* SiO2 (No. 4), at 4 gigapascals: GGA-PBEsol volume 13 Å³/atom; vs experiment: SiO2 (P3121) at ambient pressure: volume = 12.62 Å³/atom (diffraction)
* MgPtPdSn (F-43m): GGA-PBEsol volume 17 Å³/atom
* trigonal Se, at 2 gigapascals: PET-MAD-S 1.6+D3(BJ) (machine-learned potential) volume 25 Å³/atom; vs experiment: Se (P3121) at ambient pressure: volume = 26.10 Å³/atom (diffraction)
* SrCa2O3 (No. 164), at 4 gigapascals: SOGGA11 volume 15 Å³/atom